| compound | space group | case | method | remark | computed band gap [eV] | measured |
|---|---|---|---|---|---|---|
| Pb2SSe | Pmn21 | (100) surface, 4.3 Å film | HSE06 | - | 2.26 | bulk PbS0.5Se0.5 (alloy, Fm-3m): band gap 0.33 eV (300 K) |
| RbMo3Te3 | P63/m | (0001) surface, 11.4 Å film | PBE | - | 0.00 | - |
| KNaAu2 | P4/mmm | (110) surface, 8.0 Å film | PBE | - | 0.00 | - |
| Al₂CTe | R3m | (112̄0) face, 7.2 Å thick layer | WC | - | 0.75 | - |
| WSTe | R3m | 2D sheet, 1L nanosheet | PBE | - | 1.33 | - |
| L10 NiFe | P4/mmm | (110) surface, 8.7 Å film | LDA | - | 0.00 | - |
| yttrium orthoscandate | P2₁/m | (010) face, 5.6 Å thick layer | WC | - | 3.42 | YScO3 (phase not stated): band gap 5.8 eV (film, co-sputtered on Ge) |
| stannic sulfide | - | 2D sheet | PBE0@PBE | - | 3.08 | - |
| Pb₄SnS₃Te₂ | I4mm | (010) face, 9.3 Å thick layer | r2SCAN+rVV10 | - | 0.54 | - |
| ordered Mg₀.₅Zn₀.₅Se | P3m1 | (112̄0) face, 8.2 Å thick layer | PBE | - | 2.45 | - |
| ordered Ta₀.₅Nb₀.₅AsP | Cm | - | PBEsol | - | 0.00 | - |
| GeSiO4 | C2 | (001) surface, 6.3 Å film | HSE06@PBE | - | 4.96 | - |
| chalcopyrite lithium indium ditelluride | - | - | PBEsol | - | 1.48 | band gap 1.46 eV (chalcopyrite) |
| baddeleyite-type TaNO | - | (001) face, 7.7 Å thick layer | HSE06@PBE | - | 3.20 | bulk TaNO (P21/c): optical gap 2.4 eV (at an unstated temperature, by diffuse reflectance) |
| ordered In₀.₇₅Al₀.₂₅N | P3m1 | (112̄0) face, 5.1 Å thick layer | HSE06@PBE | - | 1.41 | - |
| Fe3Ga | - | (111) film, about 8 Å thick | LDA | - | 0.00 | - |
| InAlO3 | P63/mmc | (10-10) surface, 11.3 Å film | LDA | - | 1.20 | - |
| CsI | - | (110) film, about 10 Å thick, with Rb for the outermost Cs | PBE | - | 3.00 | - |
| rocksalt yttrium(III) nitride | Fm3̄m | (001) face, 9.7 Å thick layer | HSE06@PBE | - | 1.36 | bulk YN (Fm-3m): band gap 1.5 eV |
| zincblende gallium monophosphide | - | (110) face, 11.7 Å thick layer | MS2 | - | 1.41 | bulk GaP (F-43m): band gap 2.26 eV (300 K) |
| LiCuO | I4/mmm | (100) surface, 8.5 Å film | PBE+D3 | - | 0.00 | - |
| HfPdSi | Pnma | (001) surface, 7.6 Å film | HSE03 | doubtful: the step to a band edge, which was taken from another method's bands, may not hold here | 0.00 | - |
| tetragonal zirconium(IV) oxide | - | (100) face, 5.4 Å thick layer | LDA | - | 2.51 | bulk ZrO2 (tetragonal, P42/nmc): band gap 5.8 eV |
| wurtzite copper monochloride | - | (112̄0) face, 7.4 Å thick layer | RPBE | - | 1.70 | bulk CuCl (F-43m): band gap 3.4 eV (direct) |
| ordered Ba₀.₅Sr₀.₅TiO₃ | R3m | - | PBE | - | 2.42 | Ba0.5Sr0.5TiO3 (alloy, Pm-3m): optical gap 3.2 eV (film, spin-coated at 8000 rpm on Si(100), annealed 850 C, reflectance Tauc plot) |
| lanthanum copper oxyselenide | P4/nmm | - | HSE06 | - | 2.72 | band gap 2.8 eV (direct) |
| Zr2MoWO10 | Cm | - | HSE06 | - | 1.89 | - |
| BaMg₂ | - | thin film exposing the (101̄0) face, about 11 Å thick, with cadmium in place of the outermost magnesium | PBEsol | - | 0.00 | - |
| ordered ZnSi₀.₅Ge₀.₅P₂ | I4̄ | - | LDA | - | 0.97 | - |
| AlGaSb2 | P3m1 | - | PBE | doubtful: the gap is so narrow that the bands may be crossed or inverted | 0.08 | - |
| cubic indium monophosphide | F4̄3m | (110) face, 8.4 Å thick layer | PBE0@PBE | - | 2.50 | bulk InP (cubic (-43m), F-43m): band gap 1.35 eV |
| Sb2Se2Te | R3m | sheet, 3 layers | PBE+D3(BJ) | doubtful: the gap is so narrow that the bands may be crossed or inverted | 0.09 | - |